Computed values

Q: What does HSE06 give for ordered Cs1.5Rb0.25K0.25AgP in Cm?
A: The calculated direct gap E_g,dir is 1.602 eV and the hole effective mass (harmonic mean over directions) is 1.381 m₀.

Task: estimate the HSE06 result for MoZn in I4/mmm (biaxially strained by +2% in the (100) plane).
Answer: calculated energy gap 0.0 eV

Task: estimate the PBEsol result for Pd5TeV in P4/mmm (+1.5% strain along [001], no Poisson relaxation).
Answer: DOS near E_F (about ±0.4 eV) 0.895 states/eV per atom, maximum local spin moment 1.540 μ_B, elastic strain energy 2.072 meV per atom and stress along the uniaxial loading direction (positive for tension) 2.877 GPa

Task: estimate the r2SCAN+SOC result for AsNpTe in P4/nmm (+3% strain along [001], no Poisson relaxation).
Answer: DOS near E_F (about ±0.2 eV) 0.937 states/eV per atom, maximum local spin moment 3.484 μ_B and largest magnitude of the atomic orbital moment μ_L 2.113 μ_B

Task: estimate the HISS result for CoPd3 in P4/nmm (remark: doubtful).
Answer: maximum local spin moment 2.042 μ_B
Measurements on CoPd3 (phase not stated) find an ordered moment of 2 μB (for Co, neutron diffraction).

Task: estimate the SevenNet-0 (machine-learned potential) result for BCaCuNi3 in P6/mmm.
Answer: E_form -0.3 eV/atom

Task: estimate the PET-MAD-S 1.6 (machine-learned potential) result for GaAl6P4As3 in R3m.
Answer: G_VRH 44.02 GPa, Young's modulus E in the Hill approximation 110.2 GPa, single-crystal elastic constant C11 141.5 GPa, single-crystal elastic constant C12 44.96 GPa, single-crystal elastic constant C13 35.32 GPa and single-crystal elastic constant C33 152.3 GPa

Q: What does GFN1-xTB (tight binding) give for As5B6Sb in Pm (biaxially strained by -3% in the (100) plane)?
A: The electron band mass is 0.33 m₀.

Task: estimate the r2SCAN+D3(BJ) result for C10H34N4Rb2O22P4 in P-1.
Answer: density ρ 1.994 g cm⁻³, avg. NN distance r_NN 1.160 Å, lattice parameter along the a axis 6.684 Å, lattice parameter c 15.69 Å and mean bond length between the Rb site and its 5 nearest neighbours 2.845 Å

Q: What does TASK give for Ge2Te3 in P-31m (under uniaxial strain of +0.5% in the [0001] direction)?
A: The DOS near E_F (about ±0.2 eV) is 0.325 states/eV per atom.

Task: estimate the mBEEF result for Ta3Os in Pm-3n (+1.5% uniaxial strain along [110]).
Answer: average volume per atom 16 A^3/atom

Task: estimate the r2SCAN result for lutetium tantalate in I4_1/a.
Answer: average volume per atom 12 A^3/atom
Measurements on LuTaO4 (P2/c) find a volume of 11.92 Å³/atom (diffraction).